DFT results

Q: What does r2SCAN+U give for monoclinic AsFe$_2$O$_5$ in C2/c?
A: The max. AM spin splitting is 0.42 eV, the mean altermagnetic spin-splitting energy ⟨ΔE⟩ is 0.089 eV and the E(lowest non-altermagnetic order) − E(lowest altermagnetic order) is 19.2 meV per magnetic atom.

Q: What does r2SCAN give for B4 Ce1 Co4 in No. 137?
A: The maximum on-site magnetic moment is 0.83 Bohr magnetons, the magnetisation μ$_{0M}$ is 0.00 T, the magnitude of the spin polarisation P at the Fermi energy is 0.0 % and the energy change from FM to the most stable non-FM ordering is -13 meV per magnetic atom.

Task: estimate the r2SCAN+U result for clinopyroxene CaCoGe$_2$O$_6$.
Answer: V/N 12.0 Å³/atom

Task: estimate the r2SCAN result for monoclinic LiO$_5$RbSi$_2$ in Cc.
Answer: electronic dielectric permittivity ε$_{el}$ (r2SCAN meta-GGA) 2.10

Q: What does HSE06 give for monoclinic CaGeMg$_3$N$_4$ in Cm?
A: The theoretical E$_g$ is 2.32 eV.

Q: What does r2SCAN give for trigonal Br$_2$Eu$_6$FN$_3$ in P-3m1?
A: The crystal density is 7.58 g/cc, the energy above the convex hull of competing phases is 9 meV atom⁻¹, the cohesive energy is 4.38 eV/atom and the density of states at the Fermi level is 0.54 per eV per atom.

Task: estimate the r2SCAN result for rhombohedral As$_3$Ca$_3$Mo in R-3.
Answer: crystal density 3.81 g/cc, energy above the convex hull of competing phases 81 meV atom⁻¹ and cohesive energy 3.96 eV/atom

Q: What does r2SCAN give for hexagonal Be$_2$Cs$_2$O$_3$ in P6/mmm?
A: The enthalpy of formation is -2.19 eV/atom.

Q: What does r2SCAN give for Sr2Cu3O5 in Cmmm?
A: The V/N is 13.2 Å³/atom.

Q: What does r2SCAN+U give for cubic F$_6$FePdRb in F-43m?
A: The V/N is 15.4 Å³/atom.

Task: estimate the r2SCAN result for tetragonal CuGdOSe in P4/nmm.
Answer: shear modulus μ 39 GPa and elastic modulus (E) 102 GPa

Task: estimate the r2SCAN result for tetragonal Al$_2$Si$_2$Y in P4/mmm.
Answer: V/N 18.0 Å³/atom
Experiment gives Al2Si2Y (P-3m1) a volume of 20.06 Å³/atom (diffraction).

Q: What does r2SCAN+U give for trigonal F$_2$MnNa$_3$O$_3$Rh in P3m1?
A: The net magnetic moment μ is 0.00 μ_B/atom.

Q: What does r2SCAN give for Heusler InPd$_2$Tm?
A: The V/N is 18.6 Å³/atom.

Task: estimate the PBE result for hexagonal La$_7$Pt$_3$ in P6$_3$mc.
Answer: crystal density 8.38 g/cc, energy above the convex hull of competing phases -28 meV atom⁻¹, cohesive energy 5.40 eV/atom and density of states at the Fermi level 1.13 per eV per atom

Q: What does r2SCAN+rVV10 give for YTiS3 in Pnma?
A: The net magnetic moment μ is 0.20 μ_B/atom.

Task: estimate the PBEsol result for tetragonal AgBaP in I4$_1$md.
Answer: enthalpy of formation -0.76 eV/atom

Task: estimate the r2SCAN result for cubic AuCaLiLu in F-43m.
Answer: theoretical E$_g$ 0.00 eV

Q: What does r2SCAN give for triclinic CuNi$_2$O$_4$ in P-1?
A: The crystal density is 5.77 g/cc, the cohesive energy is 4.47 eV/atom and the density of states at the Fermi level is 0.139 per eV per atom.

Q: What does r2SCAN give for hexagonal Na$_3$P$_7$Sr$_9$ in P-6?
A: The crystal density is 3.39 g/cc, the energy above the convex hull of competing phases is 26 meV atom⁻¹ and the cohesive energy is 3.38 eV/atom.

Task: estimate the HSE06 result for LiRaSF in P4/nmm.
Answer: theoretical minimum direct energy gap 4.73 eV

Q: What does PBE give for monoclinic Cs$_3$Mn$_6$Te$_8$ in C2?
A: The enthalpy of formation is -0.48 eV/atom.

Q: What does r2SCAN give for Cr4SiS8 in F-43m?
A: The net magnetic moment μ is 0.00 μ_B/atom.

Task: estimate the a fit to the RPA's screening (on r2SCAN's bands) result for ZnAl2S4 in Pc.
Answer: range-separation parameter of the model dielectric function 1.26 Å⁻¹